First-principles data

Calculations on HfNbCr2Mo4 (P4/mmm) with r²SCAN yield a volume per atom of 15.3 Å³/atom. With GGA-PBE, we obtain for NiAs-type PtSn (No. 194) (-1% uniaxial strain along [11-20]) a volume per atom of 20.9 Å³/atom. As measured, unstrained PtSn (P63/mmc) has a volume of 19.78 Å³/atom (diffraction). Calculations on GeMoS2Se2 (Cm) with rev-vdW-DF2 yield a volume per atom of 21.0 Å³/atom. With r²SCAN+D3(BJ), we obtain for alpha-Bi2SeO5 (No. 39) (-1.5% biaxial strain in the (100) plane) a volume per atom of 15.5 Å³/atom. In the lab, unstrained Bi2SeO5 (Aem2) shows a volume of 15.91 Å³/atom (293 K, diffraction).